Calculated properties

With DFT (PBEsol), we obtain for delafossite CuGaO2 in R-3m (at 7.5 GPa) a volume of 10 Å3/atom. In experiments on CuGaO2 (R-3m) at ambient pressure, the volume is 11.32 Å³/atom (diffraction).
With DFT (PBEsol), we obtain for CaCs<sub>2</sub>I<sub>4</sub> in I4/mmm, #139 (-0.8% (001) biaxial strain) a volume of 49 Å3/atom.
With r²SCAN+SOC, we obtain for Cu<sub>2</sub>Mg<sub>2</sub>Ba in I4/mmm, #139 (uniaxial [001] strain of +1.5%) a volume of 24 Å3/atom.
Calculations on TiAg<sub>2</sub>Li<sub>2</sub>S<sub>4</sub> in I-42m, #121 with r²SCAN+D3(BJ) yield a volume of 20 Å3/atom.
With GFN1-xTB (tight binding), we obtain for 2H-WS2 in P63/mmc (+0.75% biaxial strain in the (0001) plane) (remark: doubtful: it relaxed to a cell whose proportions differ from the given one's by over 8%) a volume of 17 Å3/atom. When unstrained WS2 (P63/mmc) is measured, the volume is 17.68 Å³/atom (diffraction).
With r²SCAN+D3(BJ), we obtain for CsRb2AuF4 in Imm2 a volume of 22 Å3/atom.
With DFT-LDA, we obtain for BSe in R-3m (+2% biaxial strain in the (0001) plane) a volume of 16 Å3/atom.
With GFN1-xTB (tight binding), we obtain for spinel ZnGa2O4 in Fd-3m (at 6 GPa) a volume of 11 Å3/atom.
Calculations on BeO in P6<sub>3</sub>/m, #176 (at 3 GPa) with SG4 yield a volume of 8 Å3/atom. Experimentally, BeO (P63mc) at ambient pressure has a volume of 6.90 Å³/atom (diffraction).
With r2SCAN meta-GGA, we obtain for SnAl<sub>2</sub>Se in I-42d, #122 a volume of 27 Å3/atom.
Calculations on Al<sub>2</sub>GaInN<sub>4</sub> in P-42m, #111 (-1% (001) biaxial strain) with r2SCAN meta-GGA yield a volume of 12 Å3/atom.
With DFT (PBEsol), we obtain for Ga<sub>3</sub>In<sub>4</sub>Sb<sub>2</sub>As<sub>5</sub> in R3m, #160 a volume of 28 Å3/atom.
With r2SCAN meta-GGA, we obtain for GaMg<sub>3</sub> in Pm-3m, #221 a volume of 20 Å3/atom.
Calculations on epsilon-TaN in P-62m, #189 (-0.8% (0001) biaxial strain) with r2SCAN meta-GGA yield a volume of 11 Å3/atom. As measured, unstrained TaN (P-62m) has a volume of 11.34 Å³/atom (diffraction).
Calculations on Sb2Al2PAs3 in R3m with r2SCAN meta-GGA yield a volume of 28 Å3/atom.
With PET-MAD-S 1.6 (machine-learned potential), we obtain for Zn<sub>3</sub>Sc<sub>6</sub>Cd<sub>2</sub>Mg in Cmmm, #65 a volume of 20 Å3/atom.
Calculations on Au<sub>3</sub>K<sub>2</sub>RbCs<sub>3</sub>Cl<sub>3</sub> in Cm, #8 with DFT (PBEsol) yield a volume of 39 Å3/atom.
With vdW-DF3-opt2, we obtain for Ta4Nb3Ti in P4/mmm a volume of 18 Å3/atom.
Calculations on K2NaLiTe2 in P-4m2 with r2SCAN meta-GGA yield a volume of 33 Å3/atom.
With HSE06 hybrid DFT, we obtain for PbZnCa in P6<sub>3</sub>mc, #186 (at 0.5 GPa) a volume of 25 Å3/atom.
With PET-OMat-S (machine-learned potential), we obtain for Mg<sub>2</sub>TaHf in P4/mmm, #123 a volume of 20 Å3/atom.
With DFT (PBEsol), we obtain for YLaH<sub>4</sub> in P4/nmm, #129 (periodic 2/2 multilayer) a volume of 13 Å3/atom.
Calculations on Tl<sub>2</sub>Li<sub>2</sub>STe<sub>3</sub> in C2, #5 (+1% (001) biaxial strain) with MACE-MPA-0 (machine-learned potential) yield a volume of 32 Å3/atom.
Calculations on Pt<sub>4</sub>SiP in R-3m, #166 with TM yield a volume of 15 Å3/atom.
With DFT (PBEsol), we obtain for Zn<sub>4</sub>InMg<sub>3</sub>Ca<sub>2</sub> in C222, #21 a volume of 22 Å3/atom.
Calculations on ZnHg<sub>2</sub>Se<sub>3</sub> in Cm, #8 with Hartree-Fock yield a volume of 29 Å3/atom.
Calculations on Cu<sub>2</sub>ScYO<sub>4</sub> in P-3m1, #164 with r²SCAN+D3(BJ) yield a volume of 14 Å3/atom.
Calculations on Hg<sub>3</sub>Cd<sub>3</sub>S<sub>2</sub>Se<sub>4</sub> in P1, #1 with M06-SX yield a volume of 28 Å3/atom.
With DFT (PBEsol), we obtain for CdLiNaO<sub>2</sub> in P3m1, #156 (-3% (11-20) biaxial strain) a volume of 12 Å3/atom.
Calculations on VNbCN in P-6m2, #187 with optB88-vdW yield a volume of 10 Å3/atom.
Calculations on BiCa<sub>2</sub>Sb<sub>2</sub> in Immm, #71 with rMS-RPBEl yield a volume of 31 Å3/atom.
With r2SCAN meta-GGA, we obtain for Ru<sub>4</sub>La<sub>4</sub>Si<sub>3</sub>Ge in I4mm, #107 a volume of 22 Å3/atom.